DFT results

DFT-PBEsol run on CuAu-ordered Al0.5Ga0.5N finished: bulk modulus = 195 GPa
DFT (LDA) run on BaSrRu2O6 in Amm2, Cl incorporated on the O sublattice (site 2 of 4), sublattice concentration 1/18 (remark: doubtful) finished: net spin magnetisation per cell = 0.005 μ_B
rev-vdW-DF2 run on NbWTe4 in Cm, sheet, 1 layer (remark: doubtful: it includes the strain energy of another functional's geometry) finished: ΔEf = -0.07 eV atom⁻¹
HSE03 run on GaNbC2 in P63mc, neutral Ga vacancy, 32-atom cell (remark: doubtful: the moment doesn't fit the electron count, so bands are partly filled on this k-mesh) finished: calculated occupied-unoccupied gap = 0.000 eV, net spin magnetisation per cell = 1.5 μ_B, largest local spin magnetic moment μ_spin = 0.185 μ_B
DFT (LDA) run on WZ gallium monoarsenide(10-10), 10.4 Å thick film finished: electron affinity χ = 4.07 eV; vs lab value: GaAs (cubic, F-43m): electron affinity = 4.07 eV
DFT-PBEsol run on ordered Hf0.25Zr0.75(11-20) in P-6m2, 9.5 Å thick film finished: WF = 3.22 eV
PBE+D3(BJ) run on WMoSe3Te in P3m1, neutral W vacancy, 24-atom cell, from the pure elements finished: formation energy E_f = 3.23 eV
DFT (r2SCAN) run on InAl2N3 in P3m1, neutral Al vacancy (site 3 of 4), 48-atom cell (remark: doubtful: the moment doesn't fit the electron count, so bands are partly filled on this k-mesh) finished: net spin magnetisation per cell = 2.751 μ_B, largest local spin magnetic moment μ_spin = 0.484 μ_B
HSE06@PBE run on In2AlP3(010) in Cc, 7.0 Å thick film finished: calculated band-gap energy = 2.25 eV
DFT-PBEsol run on AuAl in P21/m, (010) surface, 7.0 Å film (remark: doubtful: it includes the strain energy of another functional's geometry) finished: E_surf = 1.18 J/m²
MACE-MPA-0 (machine-learned potential) run on wurtzite gallium monophosphide in P63mc finished: average volume per atom = 21.0 A^3/atom; vs lab value: GaP (F-43m): volume = 20.24 Å³/atom (diffraction)
DFT-PBE run on In5Ga3Al2Sb10 in Pm finished: average volume per atom = 33.3 A^3/atom